Computed values

PBE run on rock-salt CaSe in Fm-3m, Cl substituting for Se, 1 in 16 finished: calculated widest DOS gap near the Fermi level E_F = 2.167 eV, calculated HOMO-LUMO gap = 0.000 eV; vs experimental value: undoped CaSe (NaCl type, Fm-3m): band gap 3.85 eV (single crystal, 2 K, indirect, X conduction band to Gamma valence band)
vdW-DF-C09 run on In2SbBi in P4mm, neutral Bi-on-In antisite, 32-atom cell, from the pure elements (remark: doubtful: it includes the strain energy of another functional's geometry) finished: energy of formation = 0.49 eV
LDA run on ordered SnS0.5Se0.5 in Pmc2_1, freestanding sheet, 1 ML finished: calculated lowest direct bandgap = 1.174 eV
r²SCAN run on W in Im-3m, (111) surface, 5.5 Å film finished: workfunction = 4.20 eV; vs experimental value: work function 4.6 eV ((111) face, clean substrate before CO adsorption)
GFN1-xTB (tight binding) run on MoNbSe2S2 in P3m1 finished: electronic DOS in a window of about ±0.4 eV centered on the Fermi energy = 0.505 states/eV per atom
PET-OMAD-S (machine-learned potential) run on intermetallic GaAl2 in C2/m finished: atomic volume = 16.5 Å3/atom
LDA run on InAlN2 in P3m1, (11-20) surface, 5.0 Å film finished: IP = 5.29 eV
PET-OMat-S (machine-learned potential) run on BiSbTe3, Te(Bi)^{0} in a sheet, 20-atom simulation cell, with respect to the elemental phases finished: energy of formation = 1.06 eV
AM05 run on indium gallium phosphide In2Ga5P7 in Imm2 (remark: doubtful: it includes the strain energy of another functional's geometry) finished: ΔH_f = -0.34 eV atom⁻¹
HSE06@PBE run on ZrHf2S4Te2 in C2/m, freestanding sheet, 2-layer-thick film finished: IP = 5.90 eV
PBE run on Al2CS in R3m finished: lattice parameter along the a axis = 3.460 Å, c lattice constant = 18.23 Å
SevenNet-l3i5 (machine-learned potential) run on ordered Na0.5Li0.5Ta0.5Nb0.5O3 in C2 finished: atomic volume = 13.5 Å3/atom
PBEsol run on intermetallic PtCu2 in I4/mmm, (100) face, 4.1 Å thick finished: electronic DOS in a window of about ±0.2 eV centered on the Fermi energy = 0.747 states/eV per atom
rSCAN run on ferroelectric orthorhombic HfO2, (010) face, 5.1 Å thick (remark: doubtful: it includes the strain energy of another functional's geometry) finished: surface formation energy = 1.89 J m⁻²
PBE run on AlB2P3 in Cmc21, (110) surface, 10.3 Å film finished: IP = 5.15 eV
r²SCAN run on ordered Zr0.5Ti0.5Te2 in P2/m, freestanding sheet, 2-layer-thick film (remark: doubtful: the k-mesh, or the interpolation on it, may be too coarse) finished: electronic DOS in a window of about ±0.2 eV centered on the Fermi energy = 0.278 states/eV per atom
PBE run on Al2Ga2SiO8 in C2/m, (001) face, 7.5 Å thick finished: surface formation energy = 1.33 J m⁻²
PBE run on lithium hafnium oxide Li6Hf2O7 in C2/c finished: lattice parameter along the a axis = 10.43 Å, lattice parameter b = 5.980 Å, c lattice constant = 10.18 Å, lattice angle β of the conventional cell = 100.4 °; vs experimental value: a = 10.416, b = 5.968, c = 10.159 Å (powder X-ray diffraction, on the paper's own axes)
PBE+D2 run on wurtzite LiI, (10-10) face, 15.8 Å thick finished: calculated lowest direct bandgap = 4.359 eV; vs experimental value: LiI (P63mc): optical gap 6.12 eV (film, exciton spectrum)
PBE run on ordered Mg0.25Zn0.5Hg0.25Se in Pmm2 finished: ΔH_f = -0.70 eV atom⁻¹
PBE run on alpha-Sn in Fd-3m, (001) face, d_slab = 6.6 Å, hydrogen termination finished: conduction band minimum below the vacuum level = 4.09 eV
PBEsol+D3 run on intermetallic LiAg in I4_1/amd, (001) face, 7.5 Å thick (remark: doubtful: it includes the strain energy of another functional's geometry) finished: surface formation energy = 1.08 J m⁻²
PBE+D3(BJ) run on ordered Hf0.75Zr0.25S2 in P-3m1, freestanding sheet, 2-layer-thick film finished: cleavage energy = 0.44 J m⁻²
PBEsol run on CdMgTe2 in P3m1, (11-20) surface, 4.6 Å film finished: conduction band minimum below the vacuum level = 3.32 eV